Computed values

Crystal	Space group	System	Method	Result	expt.
GaTaAs2Br2	#6	-	HSE06	theoretical band gap 0.75 eV	-
Nb4Pd3P8	#115	at 12 GPa	PBE	change in volume -6.281 %	-
gold (Au)	#225	-	PBEsol	volume 16.9 Å³ per atom	volume 16.96 Å³/atom (diffraction)
MoReS3Se	#156	-	PBE	density of states within about 0.2 eV of the Fermi level 0.483 states/eV per atom; spin polarisation near the Fermi level 18.56 %; largest spin moment on one atom 0.449 μB	-